Computed values

We ran LDA on a 2D sheet of BiSbSeTe2 in C2/m (3L) and found that its ionization energy is 5.12 eV. When Ge substituting for Si (site 1 of 2) in PtPdSi2 in P21/m (under -3% of biaxial strain in the (010) plane (on the ordered crystal's own axes), 25% Ge) is calculated with GGA-PBEsol, the a-axis length is 5.376 angstrom, the unit cell dimension b is 3.742 angstrom, the lattice constant c is 5.799 angstrom, the average distance from the dopant site to its 8 nearest neighbors is 2.627 angstrom and the relative change in mean atomic volume is 1.614 %. When graphite (carbon) in P63/mmc is calculated with rev-vdW-DF2, the average volume per atom is 8.7 Å^3/atom. As measured, it has a volume of 8.82 Å³/atom (diffraction). When Ga substituting for Sn in Sr2SnS4 in Ama2 (1 in 4) is calculated with GGA-PBEsol, the ΔE_sub is 0.71 eV. We ran HSE06@PBE on the (11-20) surface of Mg2SSe in R-3m (5.6 Å film) and found that its calculated minimum direct band gap is 1.351 eV. We ran rev-vdW-DF2 on PdTeSe(11-20) in P3m1 (film thickness 7.8 Å) and found that its N(E) within ~0.2 eV of E_F is 0.596 states/eV per atom. When a Sb_{Se} center in elemental selenium in P3121 (doped with 11.1% antimony) is calculated with PBE+D3(BJ), the a-axis length is 4.029 angstrom, the lattice constant c is 5.188 angstrom, the average distance from the dopant site to its 2 nearest neighbors is 2.671 angstrom and the relative change in mean atomic volume is -0.528 %. We ran r²SCAN on Ca4I5Br3 in Cm and found that its average volume per atom is 38.8 Å^3/atom. We ran HSE06@PBE on zincblende Si0.5Ge0.5 and found that its calculated largest energy gap near the Fermi level is 1.087 eV and its calculated HOMO-LUMO gap is 1.087 eV. Experimentally, Si0.5Ge0.5 (alloy, amorphous) has an optical gap of 1.45 eV (film, hydrogenated a-Si,Ge:H, about 50 at.% Ge, glow discharge, Tauc plot). We ran r2SCAN+D3(BJ) on ScGa3C3(11-20) in P-6m2 (film thickness 3.4 Å) (remark: doubtful: it includes the strain energy of another functional's geometry) and found that its γ_surf is 0.72 J/m2. We ran GGA-PBE on C substituting for N in δ′-Ti2N in I41/amd (1 in 10) (remark: doubtful: the differences between the cells may be largely numerical noise or rounding) and found that its N(E) within ~0.4 eV of E_F is 0.504 states/eV per atom. When a neutral Zn vacancy in Mg2CdZn3O6 in R3 (24-atom cell) is calculated with GGA-PBEsol, the average outward relaxation of the first-neighbor shell around the defect is 0.474 angstrom and the maximum displacement of a host atom from its unrelaxed position is 0.774 angstrom. We ran GGA-PBE on ordered In0.75Al0.25N(11-20) in P3m1 (film thickness 3.4 Å) (remark: doubtful: it includes the strain energy of another functional's geometry) and found that its γ_surf is 1.08 J/m2. We ran MS2 on the (001) surface of rock-salt TaC in Fm-3m (4.4 Å film) (remark: doubtful: it includes the strain energy of another functional's geometry) and found that its γ_surf is 1.97 J/m2. When TaC (phase not stated) is measured, the mean surface energy is 1.29 J/m² (1373 K). When a neutral Te_{i} center in alpha-manganese monotelluride (manganese-rich, 36 atoms/cell) is calculated with GGA-PBE, the E_f is 3.26 eV. When a 2D sheet of lead dibromide in P3m1 (4L) is calculated with rVV10, the energy of cleavage is 0.24 J/m2.